Computed values

With PBEsol, we obtain for LiZnAuSn in F-43m (at 4.5 GPa) a density of states within about 0.2 eV of the Fermi level of 0.218 states/eV per atom and a mean Fermi velocity of 10.80 10⁵ m/s. With SevenNet-0 (machine-learned potential), we obtain for Ag5LiF6 (silver lithium fluoride) in P-3m1, trigonal a volume of 14 Å³ per atom. With HSE06@PBE, we obtain for ordered W0.5Mo0.5O3 in Cmm2, orthorhombic a calculated band gap of 2.7 eV. With PET-OMAD-S (machine-learned potential), we obtain for InGa2Al2As5 (indium gallium aluminum arsenide) in Cm, monoclinic (uniaxial [010] strain of +2%) an energy relative to the unstrained cell of 2.448 meV/atom and a uniaxial stress, positive in tension of 1.662 GPa. With PBEsol, we obtain for ordered Sc0.5Al0.5N in R-3m, rhombohedral (ordered R-3m structure with 38% unlike-atom pairs) a calculated band gap of 0.5 eV. With HSE06@PBE, we obtain for LiNbO2 (lithium niobium oxide) in P63/mmc, hexagonal a calculated band gap of 2.4 eV. Calculations on In3Li5O4 in C2/m with MACE-MPA-0 (machine-learned potential) (remark: doubtful: it relaxed to a cell whose proportions differ from the given one's by over 8%) yield a bulk modulus of 52 GPa. With PBE, we obtain for NbO2 in C2/m (+2.25% biaxial strain in the (001) plane, other dimensions held) an energy relative to the unstrained cell of 17.28 meV/atom and a mean in-plane stress, positive in tension of 8.961 GPa. Calculations on PbCdTe2 (lead cadmium telluride) in P3m1, trigonal with PET-OMat-S (machine-learned potential) yield an energy of formation of -0.3 eV per atom. Calculations on ordered Si0.5Ge2.5Sb4 in Pm, monoclinic with PBE yield a density of 5.105 g/cm³, a mean distance to the nearest neighbour of 2.682 Å, a lattice constant a of 10.96 Å, a lattice constant b of 4.092 Å, a lattice constant c of 11.27 Å and a β of the conventional cell of 118.5 °. With CHGNet 0.3.0 (machine-learned potential), we obtain for ZrMoC2 (zirconium molybdenum carbide) in R-3m, rhombohedral (pressurized to 9 GPa) a volume of 11 Å³ per atom. With PBE0, we obtain for As2 Br3 Ca6 Cl3 in Pmmm, orthorhombic a calculated band gap of 3.2 eV. Calculations on AgGaSn2O6 (silver gallium tin oxide) in R3, rhombohedral with SevenNet-0 (machine-learned potential) yield an elastic constant C44 of 32.70 GPa, a Poisson's ratio (Hill average) of 0.349, a longitudinal speed of sound in a polycrystal of 5.401 km/s, a transverse speed of sound in a polycrystal of 2.601 km/s and an elastic Debye temperature of 377.0 K. Calculations on sinoite (Si2N2O) (uniaxial ε_[001] = +2%, ε_⊥ = 0) with PBEsol yield a lowest optical phonon at the zone centre (negative if imaginary) of 161.6 cm⁻¹, a mean electronic relative permittivity of 3.387 and a long-wavelength refractive index (mean over directions) of 1.840. In the lab, unstrained Si2N2O (sinoite, Cmc21) shows a refractive index of 1.855 (at 589 nm, greatest principal value). With PBE, we obtain for Pb3 S2 Se1 in I4/mmm, tetragonal a calculated band gap of 0.4 eV. With Stillinger-Weber (force field), we obtain for CdZnS2 in R3m a lowest optical phonon at the zone centre (negative if imaginary) of 98.44 cm⁻¹. With LDA, we obtain for RuPtNi2Si4 (ruthenium platinum nickel silicide) in Pm, monoclinic (uniaxial ε_[100] = +3%, ε_⊥ = 0) a density of states within about 0.2 eV of the Fermi level of 0.332 states/eV per atom. With PBEsol, we obtain for WPtPd intermetallic in Imm2, orthorhombic ((001) biaxial strain, ε_∥ = -3.6%, ε_⊥ = 0) a density of states within about 0.2 eV of the Fermi level of 0.522 states/eV per atom, a mean Fermi velocity of 5.440 10⁵ m/s, an energy relative to the unstrained cell of 95.23 meV/atom and a mean in-plane stress, positive in tension of -31.59 GPa. With CHGNet 0.3.0 (machine-learned potential), we obtain for Hf2CN in R-3m a volume of 12 Å³ per atom. With PBE, we obtain for m-HfO2 a calculated smallest direct gap of 4.176 eV. Experimentally, it has a smallest direct gap of 5.61 eV (monoclinic, powder, 300 K, diffuse reflectance). With r2SCAN, we obtain for wurtzite CdTe in P63mc (started as wurtzite) a calculated band gap of 1.2 eV. Measurements on CdTe (P63mc) find a band gap of 1.47 eV (film, UV-Vis absorption). Calculations on PtTe2 (platinum telluride) in P-3m1, trigonal (biaxially strained by -1% in the (10-10) plane) with PBE+D3(BJ) (remark: without LO-TO splitting) yield a top optical phonon of 173 cm⁻¹. With PBE, we obtain for α-CsPbI3 in Pm-3m a hole mass (harmonic mean over directions) of 0.151 m_e. With PBEsol, we obtain for CdZn2S3 (cadmium zinc sulfide) in Imm2, orthorhombic (biaxially strained by +0.5% in the (100) plane) a calculated band gap of 1.4 eV. With PET-OMat-S (machine-learned potential), we obtain for CoB (cobalt boride) in Pnma, orthorhombic a volume of 8 Å³ per atom. As measured, it has a volume of 7.86 Å³/atom (diffraction). Calculations on VSi (vanadium silicide) in Cmmm, orthorhombic with PBEsol yield a volume of 13 Å³ per atom. Calculations on ordered In0.5Al0.5N in P3m1, trigonal (uniaxial [0001] strain of +0.5%) with PBE yield a volume of 13 Å³ per atom. With PW91, we obtain for layered hexagonal AlN (pressurized to 10 GPa) a shear modulus (Hill average) of 133.7 GPa, a Young's modulus (Hill average) of 340.2 GPa and an enthalpy relative to the wurtzite structure of 76.89 meV/atom. Measurements on AlN (P63mc) at ambient pressure find a shear modulus of 131 GPa and a Young's modulus of 350 GPa (typical value). Calculations on Mo4 S6 Se1 Te1 in P3m1, trigonal with PBE+D3(BJ) (remark: doubtful: the gap is so narrow that the bands may be inverted) yield a hole mass (harmonic mean over directions) of 1.082 m_e. Calculations on GaIn2N3 (gallium indium nitride) in Cmcm, orthorhombic with PBEsol yield a lattice constant a of 3.553 Å, a lattice constant b of 18.85 Å, a lattice constant c of 4.834 Å, a density of 7.005 g/cm³ and a mean distance to the nearest neighbour of 2.039 Å. Calculations on PdNi3 in Fm-3m with PET-OMat-S (machine-learned potential) yield a lowest optical phonon at the zone centre (negative if imaginary) of 168.7 cm⁻¹. With GW (G0W0 from PBE), we obtain for marcasite-type FeP2 ((001) biaxial strain, ε_∥ = +4.5%, ε_⊥ = 0) a calculated band gap of 0.3 eV. Experimentally, unstrained FeP2 (Pnnm) has a band gap of 0.37 eV.